Computed values

At the r2SCAN level, SmCo4Cu (space group P-6m2, no. 187) (remark: 4f moments left out) shows a net magnetic moment μ of 0.98 μB/atom.

According to r²SCAN+D4, C2H4O2SeS (space group Pc) has an E_f of -0.32 eV per atom.

At the r²SCAN+U level, Ni2Mo3O8 (space group P6_3mc, no. 186) (remark: the magnetic order is undecided) shows a largest local moment of 1.70 μ_B, a net magnetization of 0.33 T and an E(lowest non-FM order) − E(FM) of -1 meV per magnetic atom. In experiments on Ni2Mo3O8 (P63mc), the ordered moment is 1.1 μB (hexagonal, polar honeycomb M2Mo3O8 type, single crystal, for Ni, 2 K, single-crystal neutron diffraction).

At the the relaxation of a second structure type (r²SCAN) level, half-Heusler YNiSb shows a DFT band gap in the ZrBeSi-type structure of 0.00 eV.

At the r2SCAN level, NaScTe2 (space group R-3m, no. 166) shows a bulk modulus K of 35 GPa.

At the the RPA on a reaction (on r²SCAN's orbitals) level, YBiTe3 (space group R3m, no. 160) shows a RPA energy release (−ΔE) for the O2 uptake reaction of 8.50 eV per molecule.

According to r2SCAN, Nb4CoSi (space group P4/mcc, no. 124) has a calculated band-gap energy of 0.00 eV. When Nb4CoSi (P4/mcc) is measured, the band gap is 0 eV (a metal, no gap).

At the HSE06 level, Bi3SbS6 (space group P21/m) shows an E_f of -0.33 eV per atom.